Relaxed structures from a DFT study of Au on Nb's site in LiNbO3 (R3c)

They can include metastable forms and reference structures, such as a clean host or a free molecule. Learned potentials proposed many of the starting structures, and made any amorphous part.

A periodic cell (AuLi38Nb37O114, charge -4), relaxed in r2SCAN with forces of up to 0.10 eV/Å left:
190
Lattice="7.7065 10.3818 4.6279 12.8441 -1.4831 -4.6279 -5.1376 11.8649 -4.6279" pbc="T T T"
Li 7.689 10.383 -8.844
O 8.416 8.874 -7.751
O 5.98 10.471 -7.823
O 8.636 11.775 -7.75
Li 5.248 8.894 -7.006
Li 7.689 13.236 -6.987
Li 10.101 9.058 -6.889
Nb 2.573 10.388 -6.25
Nb 10.272 5.938 -6.245
Nb 10.288 14.832 -6.244
Au 7.183 10.383 -5.476
O 12.176 3.021 -5.368
O 9.277 4.571 -5.359
O 6.775 5.705 -5.373
O 11.955 5.738 -5.375
O 6.553 8.478 -5.405
O 1.55 9.04 -5.374
O -0.908 10.207 -5.365
O 1.89 11.937 -5.362
O 12.175 11.907 -5.371
O 6.96 12.379 -5.425
O 4.158 13.511 -5.366
O 11.979 14.66 -5.368
O 9.61 16.388 -5.374
O 11.854 17.941 -5.369
O 4.3 7.393 -5.314
O 9.617 7.437 -5.318
O 11.97 8.962 -5.311
O 4.194 10.2 -5.311
O 9.654 10.175 -5.299
O 9.357 13.517 -5.29
O 6.811 14.847 -5.293
Li 5.134 11.947 -4.657
Li 10.284 11.866 -4.661
Li 10.29 2.975 -4.606
Li 7.773 7.3 -4.624
Li 12.829 7.381 -4.579
Li 2.522 7.452 -4.581
Li -0.006 11.866 -4.601
Li 12.84 16.334 -4.607
Li 7.75 16.365 -4.578
Nb 5.252 8.882 -4.002
Nb 10.229 9.017 -3.986
Nb 10.246 17.837 -3.951
Nb 10.252 0.01 -3.929
Nb 7.695 4.437 -3.926
Nb 12.889 4.456 -3.944
Nb -0.025 8.889 -3.933
Nb 7.694 13.324 -3.932
Nb 12.84 13.348 -3.934
Nb -2.587 13.354 -3.896
Nb 2.575 13.357 -3.93
Nb 15.416 17.8 -3.908
O 8.55 -0.149 -3.052
O 10.945 1.594 -3.065
O 3.57 3.075 -3.055
O 6.012 4.278 -3.053
O 11.185 4.293 -3.073
O 8.369 5.999 -3.064
O 0.977 7.536 -3.056
O 3.464 8.66 -3.064
O 0.697 10.435 -3.068
O 16.101 10.46 -3.06
O 3.58 12.002 -3.053
O 13.833 11.972 -3.059
O 0.913 13.18 -3.051
O 3.271 14.899 -3.06
O 8.381 14.965 -3.058
O 0.986 16.414 -3.052
O 11.237 16.443 -3.073
O 3.442 17.622 -3.06
O 13.675 17.559 -3.1
O 10.968 19.359 -3.055
O 5.845 1.544 -3.039
O 8.682 3.101 -3.047
O 13.848 3.076 -3.046
O 3.251 5.945 -3.013
O 13.561 5.982 -3.05
O 11.34 7.525 -3.044
O -1.694 8.732 -3.046
O 8.581 8.721 -3.03
O 13.77 8.75 -3.01
O -1.544 11.972 -3.041
O 8.706 11.985 -3.023
O 6.043 13.192 -2.965
O 11.168 13.163 -3.049
O 16.288 13.196 -3.046
O -1.854 14.915 -3.047
O 13.52 14.86 -3.047
O 16.407 16.399 -3.043
O 6.091 16.459 -3.012
O 8.587 17.658 -3.047
O 6.079 7.524 -2.93
O 5.78 10.402 -2.923
O 11.009 10.429 -2.938
Li 10.277 5.964 -2.351
Li 7.727 1.504 -2.294
Li 0.021 5.93 -2.299
Li 5.131 5.921 -2.277
Li 15.411 5.963 -2.29
Li 2.604 10.366 -2.35
Li 7.702 10.38 -2.303
Li 12.859 10.384 -2.276
Li 0.002 14.813 -2.305
Li 5.134 14.835 -2.282
Li 10.265 14.837 -2.333
Li 15.387 14.845 -2.296
Li 7.682 19.282 -2.297
Nb 12.76 7.432 -1.651
Nb 0.021 2.962 -1.602
Nb 5.14 2.964 -1.606
Nb 10.343 2.992 -1.611
Nb 7.695 7.432 -1.615
Nb 17.979 7.446 -1.604
Nb 2.615 7.471 -1.649
Nb -0.013 11.822 -1.611
Nb 5.153 11.862 -1.601
Nb 10.287 11.853 -1.606
Nb 15.4 11.868 -1.619
Nb 2.565 16.308 -1.614
Nb 7.717 16.288 -1.627
Nb 12.807 16.36 -1.617
Nb 5.111 20.756 -1.596
O 4.175 1.595 -0.758
O 1.717 2.805 -0.764
O 9.574 4.543 -0.767
O 1.58 6.072 -0.753
O 14.507 7.228 -0.754
O 17.246 8.997 -0.797
O 1.701 11.69 -0.756
O 17.08 11.727 -0.777
O 11.824 14.933 -0.77
O 1.861 17.832 -0.775
O 4.132 19.361 -0.763
O 1.901 0.053 -0.72
O 6.824 2.806 -0.736
O 4.459 4.516 -0.734
O 6.734 6.047 -0.711
O 11.855 6.053 -0.707
O 4.25 7.239 -0.715
O 9.382 7.256 -0.737
O 1.881 8.964 -0.726
O 7.029 8.965 -0.702
O 12.158 8.971 -0.707
O 4.148 10.51 -0.712
O 9.284 10.504 -0.709
O 14.407 10.505 -0.735
O 19.552 10.532 -0.735
O 6.825 11.703 -0.698
O 11.955 11.721 -0.695
O 4.436 13.408 -0.711
O 9.576 13.403 -0.742
O 14.708 13.398 -0.729
O 1.587 14.933 -0.739
O 6.71 14.956 -0.723
O 4.249 16.136 -0.737
O 9.372 16.154 -0.712
O 7.021 17.865 -0.745
O 1.657 20.576 -0.732
Li 2.585 4.469 -0.008
Li 7.722 4.453 -0.003
Li 5.132 8.906 0.01
Li 10.274 8.895 0.02
Li 15.382 8.893 -0.023
Li 2.562 13.338 -0.001
Li 7.713 13.365 0.022
Li 12.836 13.373 0.005
Li 5.136 17.78 -0.001
Nb 5.153 5.938 0.712
Nb 10.26 5.931 0.691
Nb 2.567 10.395 0.698
Nb 7.709 10.39 0.719
Nb 12.836 10.392 0.72
Nb 5.126 14.824 0.71
Nb 10.286 14.822 0.689
O 3.474 5.784 1.579
O 5.832 7.486 1.58
O 10.941 7.487 1.568
O 3.572 9.024 1.56
O 8.687 9.016 1.594
O 13.811 9.014 1.583
O 6.031 10.226 1.586
O 11.157 10.213 1.591
O 8.412 11.921 1.593
O 6.132 13.466 1.579
O 8.595 14.643 1.56
O 5.835 16.363 1.575
Li 7.697 7.402 2.345
Li 5.126 11.884 2.334
Li 10.291 11.871 2.356

A periodic cell (AuLi38Nb37O114, charge -3, atomic moments summing to 1 μB), relaxed in r2SCAN:
190
Lattice="7.7065 10.3818 4.6279 12.8441 -1.4831 -4.6279 -5.1376 11.8649 -4.6279" pbc="T T T"
Li 7.742 10.427 -9.137
O 8.63 11.925 -7.909
O 8.452 8.91 -7.699
O 6.066 10.494 -7.691
Li 5.208 8.913 -6.882
Li 10.251 8.973 -6.895
Li 7.683 13.287 -6.905
Au 7.732 10.398 -6.272
Nb 10.265 5.942 -6.239
Nb 2.579 10.376 -6.232
Nb 10.281 14.82 -6.238
O 12.164 3.016 -5.368
O 9.27 4.564 -5.367
O 6.777 5.736 -5.358
O 11.937 5.753 -5.366
O 1.557 9.027 -5.367
O -0.902 10.205 -5.366
O 1.887 11.931 -5.366
O 12.174 11.913 -5.363
O 4.158 13.489 -5.363
O 11.965 14.655 -5.358
O 9.605 16.375 -5.37
O 11.859 17.928 -5.363
O 4.297 7.386 -5.316
O 9.587 7.446 -5.325
O 6.491 8.69 -5.288
O 11.908 8.984 -5.342
O 4.214 10.2 -5.32
O 9.571 10.197 -5.292
O 6.966 12.102 -5.317
O 9.316 13.484 -5.332
O 6.814 14.732 -5.341
Li 10.284 2.972 -4.615
Li 2.514 7.428 -4.575
Li 7.701 7.383 -4.628
Li 12.824 7.406 -4.591
Li 0.003 11.855 -4.613
Li 5.161 11.851 -4.637
Li 10.284 11.862 -4.63
Li 7.727 16.314 -4.598
Li 12.838 16.316 -4.602
Nb 5.227 8.857 -3.954
Nb 10.218 8.981 -3.951
Nb 7.659 13.268 -3.953
Nb -2.532 13.401 -3.95
Nb 10.278 0.001 -3.907
Nb 7.708 4.452 -3.933
Nb 12.886 4.453 -3.946
Nb -0.023 8.865 -3.94
Nb 2.579 13.343 -3.93
Nb 12.839 13.346 -3.921
Nb 10.253 17.821 -3.942
Nb 15.408 17.804 -3.897
O 5.848 1.545 -3.054
O 3.578 3.077 -3.069
O 8.69 3.096 -3.055
O 6.024 4.278 -3.056
O 11.182 4.278 -3.068
O 13.545 5.99 -3.051
O 0.673 10.421 -3.066
O 16.103 10.449 -3.054
O 13.833 11.977 -3.05
O 0.908 13.173 -3.059
O -1.824 14.945 -3.064
O 8.362 14.932 -3.056
O 11.251 16.437 -3.072
O 8.591 17.642 -3.052
O 8.579 -0.167 -3.046
O 10.952 1.566 -3.047
O 13.849 3.09 -3.041
O 3.239 5.939 -3.006
O 8.383 5.993 -3.046
O 0.952 7.513 -3.05
O 11.314 7.544 -3.048
O -1.703 8.722 -3.049
O 3.39 8.655 -3.043
O 8.57 8.712 -3.025
O 13.759 8.743 -3.022
O 5.826 10.444 -3.035
O 10.996 10.429 -2.966
O -1.566 11.998 -3.034
O 3.559 11.979 -3.046
O 8.706 11.973 -3.023
O 6.014 13.2 -2.978
O 11.163 13.163 -3.044
O 16.293 13.179 -3.048
O 3.257 14.889 -3.05
O 13.518 14.874 -3.049
O 0.988 16.421 -3.034
O 6.098 16.448 -3.032
O 16.393 16.407 -3.048
O 3.453 17.619 -3.044
O 13.711 17.603 -3.041
O 10.965 19.346 -3.046
O 6.073 7.486 -2.903
Li 7.723 1.489 -2.303
Li 0.004 5.923 -2.301
Li 5.118 5.906 -2.263
Li 10.286 5.957 -2.337
Li 15.41 5.951 -2.298
Li 2.571 10.354 -2.336
Li 7.697 10.379 -2.317
Li 12.853 10.385 -2.282
Li 0.015 14.82 -2.296
Li 5.127 14.833 -2.286
Li 10.245 14.826 -2.336
Li 15.388 14.833 -2.302
Li 7.696 19.276 -2.297
Nb 0.029 2.965 -1.606
Nb 5.158 2.976 -1.625
Nb 10.307 2.989 -1.613
Nb 7.684 7.407 -1.596
Nb 12.787 7.42 -1.639
Nb 17.983 7.432 -1.598
Nb 2.603 7.475 -1.641
Nb -0.016 11.837 -1.619
Nb 5.141 11.856 -1.614
Nb 10.281 11.852 -1.6
Nb 15.412 11.865 -1.613
Nb 2.564 16.313 -1.605
Nb 7.722 16.262 -1.644
Nb 12.793 16.337 -1.597
Nb 5.125 20.759 -1.601
O 4.186 1.591 -0.783
O 1.752 2.846 -0.837
O 11.83 14.917 -0.757
O 1.904 0.066 -0.749
O 6.829 2.8 -0.74
O 4.472 4.517 -0.736
O 9.577 4.526 -0.746
O 6.74 6.031 -0.684
O 11.851 6.044 -0.724
O 1.554 6.072 -0.75
O 4.239 7.231 -0.7
O 9.385 7.243 -0.733
O 14.508 7.229 -0.747
O 1.864 8.963 -0.711
O 7.02 8.955 -0.706
O 12.163 8.962 -0.715
O 17.282 8.972 -0.743
O 4.148 10.488 -0.735
O 9.283 10.494 -0.713
O 14.418 10.501 -0.736
O 19.557 10.514 -0.742
O 1.687 11.685 -0.749
O 6.814 11.681 -0.718
O 11.957 11.703 -0.71
O 17.084 11.707 -0.748
O 4.441 13.39 -0.714
O 9.572 13.393 -0.736
O 14.717 13.401 -0.736
O 1.583 14.941 -0.731
O 6.701 14.948 -0.724
O 4.244 16.129 -0.735
O 9.38 16.132 -0.726
O 1.872 17.845 -0.742
O 7.029 17.847 -0.75
O 4.136 19.383 -0.743
O 1.672 20.594 -0.718
Li 7.716 4.44 0.024
Li 2.591 4.491 -0.023
Li 5.133 8.898 0.02
Li 10.277 8.895 0.014
Li 15.397 8.897 0.002
Li 2.562 13.339 0.005
Li 7.7 13.347 0.011
Li 12.84 13.355 0.003
Li 5.139 17.782 -0.002
Nb 5.144 5.936 0.723
Nb 10.264 5.937 0.695
Nb 2.562 10.392 0.695
Nb 7.706 10.378 0.713
Nb 12.846 10.384 0.714
Nb 5.134 14.819 0.709
Nb 10.275 14.82 0.695
O 8.578 14.645 1.548
O 3.469 5.784 1.586
O 5.833 7.478 1.594
O 10.955 7.479 1.571
O 3.568 9.03 1.576
O 8.689 9.009 1.588
O 13.825 9.015 1.58
O 6.028 10.216 1.59
O 11.166 10.206 1.579
O 8.399 11.916 1.58
O 6.13 13.463 1.581
O 5.821 16.358 1.58
Li 7.707 7.407 2.344
Li 5.136 11.877 2.336
Li 10.295 11.874 2.312

A periodic cell (AuLi38Nb37O114, charge -1, atomic moments summing to 0.9 μB), relaxed in r2SCAN:
190
Lattice="7.7065 10.3818 4.6279 12.8441 -1.4831 -4.6279 -5.1376 11.8649 -4.6279" pbc="T T T"
O 8.617 11.83 -7.794
O 8.418 8.952 -7.634
O 6.116 10.502 -7.625
Li 5.168 8.887 -6.874
Li 10.276 8.948 -6.902
Li 7.698 13.329 -6.913
Au 7.716 10.383 -6.366
Nb 10.277 5.94 -6.24
Nb 2.573 10.375 -6.233
Nb 10.286 14.831 -6.242
O 12.165 3.025 -5.369
O 9.279 4.568 -5.371
O 6.8 5.739 -5.366
O 11.946 5.763 -5.364
O 1.566 9.019 -5.367
O 11.853 9.031 -5.369
O -0.888 10.206 -5.367
O 1.888 11.93 -5.369
O 12.172 11.928 -5.372
O 7.015 11.956 -5.353
O 4.152 13.478 -5.371
O 9.308 13.479 -5.355
O 6.811 14.659 -5.37
O 11.965 14.66 -5.363
O 9.601 16.377 -5.37
O 11.862 17.923 -5.363
O 4.393 7.421 -5.348
O 9.588 7.459 -5.348
O 6.594 8.84 -5.333
O 4.219 10.203 -5.333
O 9.421 10.222 -5.343
Li 5.162 11.846 -4.662
Li 10.267 11.86 -4.658
Li 10.283 2.978 -4.627
Li 2.559 7.423 -4.601
Li 7.694 7.406 -4.637
Li 12.826 7.433 -4.614
Li 0.011 11.861 -4.625
Li 7.714 16.297 -4.62
Li 12.843 16.311 -4.617
Nb 10.22 8.947 -3.951
Nb 7.691 13.282 -3.955
Nb 10.278 0.014 -3.918
Nb 7.713 4.456 -3.933
Nb 12.875 4.456 -3.942
Nb -0.009 8.882 -3.931
Nb 5.22 8.888 -3.943
Nb 2.581 13.345 -3.932
Nb 12.84 13.346 -3.925
Nb -2.528 13.383 -3.937
Nb 10.268 17.807 -3.935
Nb 15.401 17.793 -3.912
O 5.838 1.543 -3.055
O 10.961 1.547 -3.057
O 3.571 3.08 -3.058
O 8.703 3.089 -3.06
O 13.855 3.095 -3.053
O 6.032 4.273 -3.056
O 11.183 4.271 -3.059
O 13.53 6.001 -3.055
O 0.976 7.527 -3.052
O 11.273 7.57 -3.06
O -1.691 8.723 -3.055
O 3.441 8.672 -3.061
O 0.679 10.431 -3.055
O 0.903 13.174 -3.06
O -1.835 14.926 -3.063
O 8.367 14.882 -3.065
O 13.528 14.884 -3.056
O 11.265 16.433 -3.064
O 16.398 16.428 -3.052
O 8.599 17.621 -3.055
O 13.731 17.614 -3.052
O 8.602 -0.172 -3.049
O 3.249 5.956 -3.028
O 8.392 5.99 -3.046
O 6.108 7.496 -2.978
O 8.579 8.72 -3.033
O 13.748 8.737 -3.043
O 5.826 10.431 -3.027
O 10.969 10.448 -3.041
O 16.11 10.444 -3.048
O -1.57 11.999 -3.05
O 3.561 11.983 -3.046
O 8.702 11.979 -3.03
O 13.841 11.983 -3.05
O 6.019 13.168 -3.044
O 11.168 13.171 -3.048
O 16.308 13.173 -3.045
O 3.256 14.893 -3.048
O 0.996 16.436 -3.034
O 6.12 16.439 -3.049
O 3.464 17.627 -3.039
O 10.964 19.341 -3.049
Li 7.717 1.487 -2.308
Li 0.012 5.932 -2.305
Li 5.132 5.918 -2.288
Li 15.409 5.948 -2.305
Li 10.287 5.956 -2.333
Li 2.583 10.358 -2.335
Li 7.706 10.381 -2.307
Li 12.843 10.384 -2.309
Li 0.019 14.833 -2.303
Li 5.142 14.827 -2.31
Li 10.251 14.822 -2.332
Li 15.405 14.83 -2.306
Li 7.708 19.273 -2.304
Nb 0.018 2.969 -1.609
Nb 5.155 2.977 -1.62
Nb 10.283 2.989 -1.615
Nb 7.695 7.408 -1.599
Nb 12.817 7.424 -1.63
Nb 17.994 7.419 -1.603
Nb 2.603 7.458 -1.635
Nb 0.007 11.861 -1.618
Nb 5.14 11.869 -1.61
Nb 10.284 11.857 -1.608
Nb 15.415 11.863 -1.613
Nb 2.575 16.315 -1.607
Nb 7.716 16.283 -1.632
Nb 12.815 16.304 -1.601
Nb 5.141 20.772 -1.606
O 4.17 1.601 -0.761
O 1.713 2.821 -0.779
O 1.903 0.073 -0.747
O 6.826 2.799 -0.739
O 4.47 4.515 -0.735
O 9.585 4.516 -0.734
O 6.734 6.038 -0.704
O 1.57 6.077 -0.749
O 11.849 6.053 -0.739
O 4.252 7.238 -0.716
O 9.386 7.24 -0.733
O 14.51 7.235 -0.744
O 1.884 8.968 -0.729
O 7.023 8.952 -0.716
O 12.162 8.964 -0.731
O 17.313 8.956 -0.714
O 4.15 10.501 -0.734
O 9.289 10.496 -0.726
O 14.427 10.499 -0.736
O 19.565 10.505 -0.735
O 1.685 11.694 -0.736
O 6.815 11.687 -0.728
O 11.962 11.692 -0.732
O 17.094 11.686 -0.728
O 4.45 13.407 -0.73
O 9.585 13.393 -0.737
O 14.729 13.398 -0.736
O 6.709 14.944 -0.735
O 11.845 14.919 -0.745
O 1.588 14.952 -0.732
O 4.25 16.14 -0.732
O 9.388 16.127 -0.741
O 7.032 17.842 -0.745
O 1.893 17.863 -0.725
O 4.145 19.42 -0.712
O 1.688 20.6 -0.719
Li 0.036 0.036 0.011
Li 7.712 4.445 0.022
Li 2.581 4.485 -0.014
Li 5.14 8.904 0.013
Li 10.28 8.899 0.007
Li 15.411 8.894 0.005
Li 7.706 13.345 0.004
Li 12.849 13.343 0.007
Li 2.572 13.351 0.009
Li 5.144 17.796 0
Nb 5.144 5.938 0.716
Nb 10.275 5.941 0.703
Nb 2.573 10.386 0.702
Nb 7.711 10.38 0.707
Nb 12.85 10.382 0.706
Nb 5.144 14.829 0.709
Nb 10.274 14.821 0.701
O 3.469 5.78 1.582
O 5.837 7.478 1.593
O 10.962 7.478 1.581
O 3.572 9.029 1.585
O 8.701 9.016 1.586
O 13.834 9.016 1.575
O 6.035 10.21 1.588
O 11.171 10.209 1.577
O 8.398 11.92 1.58
O 6.132 13.465 1.581
O 8.587 14.647 1.561
O 5.829 16.37 1.578
Li 7.716 7.418 2.333
Li 5.149 11.869 2.328
Li 10.288 11.87 2.314

A periodic cell (AuLi38Nb37O114, charge +1, atomic moments summing to 0.8 μB), relaxed in r2SCAN with forces of up to 0.10 eV/Å left:
190
Lattice="7.7065 10.3818 4.6279 12.8441 -1.4831 -4.6279 -5.1376 11.8649 -4.6279" pbc="T T T"
O 6.127 10.46 -7.659
O 8.556 11.742 -7.662
O 8.423 8.978 -7.639
Li 10.312 8.83 -6.986
Li 5.143 8.884 -6.888
Li 7.691 13.372 -6.905
Au 7.669 10.422 -6.414
Nb 10.284 5.93 -6.241
Nb 2.564 10.379 -6.233
Nb 10.279 14.844 -6.235
O 12.156 3.032 -5.36
O 9.284 4.583 -5.357
O 6.824 5.751 -5.359
O 11.948 5.774 -5.352
O 4.476 7.47 -5.364
O 9.601 7.518 -5.39
O 1.578 9.016 -5.357
O 6.705 9.019 -5.383
O 11.777 9.062 -5.379
O -0.889 10.212 -5.358
O 4.23 10.213 -5.351
O 1.882 11.926 -5.361
O 12.166 11.94 -5.363
O 6.937 11.957 -5.402
O 4.126 13.477 -5.357
O 9.284 13.487 -5.368
O 6.802 14.641 -5.368
O 11.958 14.657 -5.358
O 9.597 16.382 -5.355
O 11.865 17.911 -5.351
O 9.273 10.37 -5.285
Li 7.716 7.46 -4.67
Li 10.273 2.997 -4.628
Li 2.587 7.414 -4.618
Li 12.864 7.428 -4.633
Li 0.013 11.859 -4.631
Li 5.126 11.854 -4.645
Li 10.306 11.958 -4.609
Li 7.708 16.3 -4.614
Li 12.844 16.305 -4.621
Nb 7.686 13.314 -3.96
Nb 10.252 0.054 -3.949
Nb 7.705 4.464 -3.918
Nb 12.851 4.453 -3.922
Nb 10.301 8.83 -3.899
Nb 0.008 8.89 -3.931
Nb 5.178 8.927 -3.943
Nb 2.566 13.344 -3.921
Nb -2.549 13.361 -3.933
Nb 12.852 13.359 -3.923
Nb 10.292 17.79 -3.906
Nb 15.393 17.785 -3.921
O 8.705 3.087 -3.053
O 6.152 7.54 -3.065
O -1.674 8.7 -3.063
O 3.485 8.711 -3.056
O 8.602 8.728 -3.062
O 13.725 8.708 -3.054
O 10.953 10.422 -3.078
O 8.709 11.937 -3.109
O 0.867 13.161 -3.054
O 6.019 13.165 -3.055
O 11.173 13.169 -3.054
O 8.371 14.852 -3.051
O 8.607 -0.173 -3.045
O 5.812 1.538 -3.047
O 10.963 1.538 -3.048
O 3.553 3.076 -3.042
O 13.843 3.095 -3.047
O 6.031 4.271 -3.038
O 11.172 4.268 -3.041
O 3.252 5.978 -3.048
O 8.407 5.99 -3.045
O 13.531 5.992 -3.035
O 1 7.54 -3.047
O 11.263 7.498 -3.024
O 0.659 10.442 -3.036
O 16.099 10.433 -3.036
O 5.819 10.452 -3.029
O -1.642 11.986 -3.013
O 3.544 11.989 -3.035
O 13.843 11.986 -3.041
O 16.309 13.17 -3.038
O -1.881 14.893 -3.048
O 3.242 14.89 -3.041
O 13.54 14.896 -3.047
O 0.996 16.444 -3.042
O 6.131 16.435 -3.048
O 11.281 16.422 -3.039
O 16.4 16.446 -3.039
O 3.464 17.628 -3.034
O 8.611 17.606 -3.043
O 13.742 17.627 -3.041
O 10.968 19.336 -3.033
Li 7.696 1.489 -2.302
Li 0.01 5.937 -2.306
Li 5.14 5.947 -2.319
Li 10.275 5.915 -2.277
Li 15.422 5.93 -2.301
Li 2.576 10.365 -2.315
Li 7.704 10.376 -2.327
Li 12.84 10.37 -2.32
Li 0.005 14.843 -2.305
Li 5.14 14.828 -2.312
Li 10.262 14.815 -2.316
Li 15.42 14.833 -2.299
Li 7.708 19.27 -2.307
Nb -0.009 2.971 -1.608
Nb 5.133 2.975 -1.61
Nb 10.256 2.981 -1.604
Nb 2.586 7.427 -1.619
Nb 7.7 7.416 -1.614
Nb 12.876 7.403 -1.585
Nb 17.993 7.407 -1.6
Nb 10.277 11.846 -1.623
Nb 0.01 11.886 -1.611
Nb 5.141 11.872 -1.603
Nb 15.393 11.865 -1.616
Nb 2.577 16.315 -1.607
Nb 7.708 16.298 -1.615
Nb 12.842 16.298 -1.592
Nb 5.141 20.774 -1.601
O 11.954 11.668 -0.753
O 1.88 0.073 -0.736
O 4.134 1.604 -0.708
O 1.657 2.791 -0.709
O 6.801 2.79 -0.729
O 4.45 4.506 -0.729
O 9.584 4.511 -0.723
O 1.575 6.072 -0.735
O 6.716 6.053 -0.736
O 11.862 6.052 -0.719
O 4.257 7.24 -0.733
O 9.383 7.233 -0.735
O 14.545 7.243 -0.718
O 12.164 8.948 -0.735
O 17.318 8.943 -0.701
O 1.897 8.968 -0.74
O 7.024 8.959 -0.738
O 4.139 10.516 -0.723
O 9.281 10.495 -0.741
O 14.431 10.499 -0.726
O 19.555 10.497 -0.735
O 1.654 11.69 -0.711
O 6.817 11.695 -0.732
O 17.096 11.683 -0.719
O 4.452 13.417 -0.729
O 9.594 13.386 -0.748
O 14.734 13.401 -0.726
O 6.712 14.949 -0.725
O 11.861 14.936 -0.721
O 1.582 14.956 -0.729
O 4.246 16.145 -0.726
O 9.389 16.119 -0.741
O 7.034 17.848 -0.738
O 1.895 17.866 -0.714
O 4.152 19.427 -0.7
O 1.692 20.59 -0.73
Li 2.562 4.468 0.005
Li 7.698 4.452 0.016
Li 5.142 8.907 0.002
Li 10.272 8.895 0.004
Li 15.425 8.895 0.023
Li 7.71 13.343 0.002
Li 12.842 13.331 0.011
Li 2.575 13.351 0.012
Li 5.148 17.804 0.006
Nb 5.139 5.939 0.708
Nb 10.278 5.944 0.715
Nb 2.575 10.372 0.716
Nb 7.708 10.38 0.705
Nb 12.839 10.375 0.707
Nb 5.138 14.83 0.708
Nb 10.269 14.825 0.705
O 3.463 5.762 1.581
O 5.829 7.474 1.588
O 10.96 7.479 1.592
O 3.563 9.017 1.595
O 8.703 9.021 1.583
O 13.838 9.016 1.58
O 6.031 10.199 1.582
O 11.165 10.208 1.582
O 8.386 11.923 1.583
O 6.124 13.467 1.588
O 8.595 14.648 1.581
O 5.818 16.375 1.596
Li 7.713 7.424 2.317
Li 5.144 11.855 2.305
Li 10.264 11.86 2.31
Li 7.713 10.389 4.569
